Compound, Space group, System, Method, Remark, Result, expt.
La2Ca2O2S3, "C2/m, no. 12", -, DFT (PBEsol), doubtful: it relaxed to a cell whose proportions differ from the given one's by over 8%, "direction-averaged hole mass m_h (harmonic mean) 0.952 m_0; shear modulus (VRH average) 32.00 GPa; Young's modulus (Voigt–Reuss–Hill average) 82.80 GPa; ν_H 0.294; speed of sound (longitudinal, polycrystalline) 5.266 km s⁻¹", -
CsRbIBr, Imm2, -, DFT (PBEsol), -, "speed of sound (longitudinal, polycrystalline) 2.176 km s⁻¹; transverse sound velocity v_t of the polycrystalline aggregate 1.155 km s⁻¹; Debye temperature derived from elastic moduli 106.3 K", -
HfSnSi2O8, "Cmm2, no. 35", cell parameters taken from SnGeSi2O8, AM05, -, computed smallest direct gap 3.264 eV, -
K2Fr4IBr5, "Cm, no. 8", -, DFT (PBEsol), -, average high-frequency dielectric constant 2.798; polarization-averaged long-wavelength refractive index 1.673, -
W2Si3C5, "R3m, no. 160", -, DFT (PBEsol), -, "C33 509.6 GPa; C44 63.01 GPa; ν_H 0.306; speed of sound (longitudinal, polycrystalline) 7.078 km s⁻¹; transverse sound velocity v_t of the polycrystalline aggregate 3.740 km s⁻¹; Debye temperature derived from elastic moduli 556.0 K", -
CaSrO2, "R-3m, no. 166", -, PET-OMAD-S (machine-learned potential), -, incompressibility 101 GPa, -
CuSiO3 (copper(II) metasilicate), "Pmma, no. 51", -, HSE06+D3(BJ), not the ground state, mean atomic volume 11.2 Å³ per atom, CuSiO3 (R-3): volume = 15.50 Å³/atom (diffraction)
SrInGaSnO6, R3, on the lattice of SrAlInSnO6, evGW0@r2SCAN, -, computed smallest direct gap 4.071 eV, -
Ga3Co2Mn, "P4/mmm, no. 123", -, DFT (PBEsol), -, magnetization M 0.40 Bohr magnetons per atom, -
Ti3O, R-3c, -, mBEEF, -, average DOS within approximately ±0.2 eV of the Fermi level 0.522 states/eV per atom, -
CaPd2Sn, R-3m, -, PET-MAD-S 1.6 (machine-learned potential), -, mean atomic volume 21.5 Å³ per atom, -
Cd5ZnNi4Pd2, "I4/mmm, no. 139", pressurized to 1.5 GPa, DFT (r2SCAN), without LO-TO splitting, highest-frequency Γ mode without LO–TO splitting 237 cm-1, -